Simulation summary

Compound  Space group  Case  Method  Remark  Result  measured
AuAsTe  C2/c  temperature: 600, bands: hse06, carriers: electrons, doping: 19  r²SCAN's bands fitted to HSE06's (with spin-orbit coupling)  -  input bandgap (HSE06+SOC) 0.58 eV  -
Ga₃Bi  Pbcm  -  r²SCAN+rVV10  -  Ep,mid/Ep,max of the three principal plasma energies 0.59; flat-surface absorptance averaged over the solar spectrum 32 %; daylight transmittance at a film thickness of 10 nm 12 %; localised surface plasmon Q factor (−ε1/ε2) for 633 nm light 0.22; reflectivity at 633 nm 68 %; ΔR between polarizations at 633 nm 24 points  -
BeTe  F-43m  -  an optimally tuned hybrid (PBE-based, with a spin-orbit correction)  -  calculated Eg,dir − Eg,fund (OT hybrid functional) 1.80 eV  -
TlIn2S4  Fd-3m  (210) surface  r2SCAN  -  surface energy γ 0.2 J/m^2  -
SnGeS₂  P2₁/m  -  r²SCAN+rVV10  -  bulk modulus K 31 GPa  -
Cs3BaBiZrTe3  P21/c  -  HSE06  -  calculated minimum direct band gap 1.86 eV  -
In₂GaGeS₃  P3̄m1  -  r2SCAN  -  calculated Kane energy parameter of the lowest vertical band-to-band transition 0.19 eV  -
CsBa₂LaNi₈P₈  P4/nmm  -  r2SCAN  -  net magnetization 0.0 μB per atom  -
K₃Y₂ScS₆  C2/m  -  HSE06  -  calculated minimum direct band gap 3.59 eV  -
KAu₄Ga₆(1 0 3)  I4/mmm  -  r2SCAN  -  surface energy γ 0.7 J/m^2  -
brannerite-type zinc metavanadate  C2/m  -  r²SCANh  -  calculated bandgap 3.6 eV  band gap = 2.09 eV (powder, diffuse reflectance)
YbBe2P2  P-3m1  temperature: 300, grain: 50, mass of: Yb, mass: 40.0  Boltzmann equation in PET-OMat, on a structure that the potential relaxed and DFT didn't, with Yb's mass set to 40  -  off-diagonal share of the phonon thermal conductivity at room temperature (BTE, machine-learned force field, mass of one atomic species changed) 0.98 %; Γ_4ph/Γ_total of heat-carrying modes (300 K, MLIP-based BTE, modified mass for one element) 8.3 %; κ-weighted median phonon MFP at room temperature with mass substitution on one element (Boltzmann transport, ML force field) 41.5 nm; lattice thermal conductivity along the a axis at room temperature from the Boltzmann transport equation using a machine learning interatomic potential, with the mass of one element altered 27.00 W/m·K; κL along b at room temperature (BTE, MLIP, one element's mass modified) 27.00 W/m·K; c-axis lattice thermal conductivity κl at room temperature from Boltzmann transport with a machine-learning force field (MLFF) and a modified mass for one atomic species 17.01 W/m·K  -
AcAs  Fm3̄m  temperature: 600, bands: hse06, carriers: electrons, doping: 19  r²SCAN's bands fitted to HSE06's (with spin-orbit coupling)  -  input bandgap (HSE06+SOC) 0.26 eV  -
YPtSi₃  I4mm  -  r2SCAN  -  V/N 17 Å³ per atom  -
LiNbO3  Pna21  -  HSE06  without LO-TO splitting  highest optical phonon frequency at Γ 925 1/cm  LiNbO3 (R-3): highest zone-centre phonon = 738 cm⁻¹ (powder, Raman scattering)
Bi17As2  R3m  -  r²SCAN+rVV10  -  mass density 9.54 g/cm³; formation energy with respect to competing phases 21 meV/atom; E_coh 2.59 eV per atom; Fermi-level density of states 0.16 per eV per atom  -
MgHf₃N₄  Pm3̄m  -  r2SCAN  -  net magnetization 0.0 μB per atom  -
Cs7RbSn4Br6Cl18  Cmm2  -  r2SCAN  -  bulk modulus K 12 GPa  -
Pd₄Au₄Sb  I4/mmm  -  PBEsol  -  shear elastic modulus 38 GPa; E-modulus 106 GPa  -
Nb₂V₄O₉  P3̄c1  -  r²SCAN+U with independent particles and r²SCAN+U's gap, at long wavelengths  -  long-wavelength birefringence in the independent-particle approximation 0.239; long-wavelength refractive index (IPA) 3.06  -
Zn₂AsI(0 1 0)  Pna2₁  -  r²SCAN+rVV10  -  surface energy γ 0.5 J/m^2  -
Ta₆Mo₂FeBe₃(011̄3)  P3̄m1  -  r2SCAN  -  surface energy γ 2.7 J/m^2  -
Bi₂As₂O₅S(0 1 1)  P1̄  -  r²SCAN+D4  -  surface energy γ 0.4 J/m^2  -
Y2Ti3O9  Pnma  -  r2SCAN  -  mass density 4.74 g/cm³; formation energy with respect to competing phases 50 meV/atom; E_coh 6.96 eV per atom  -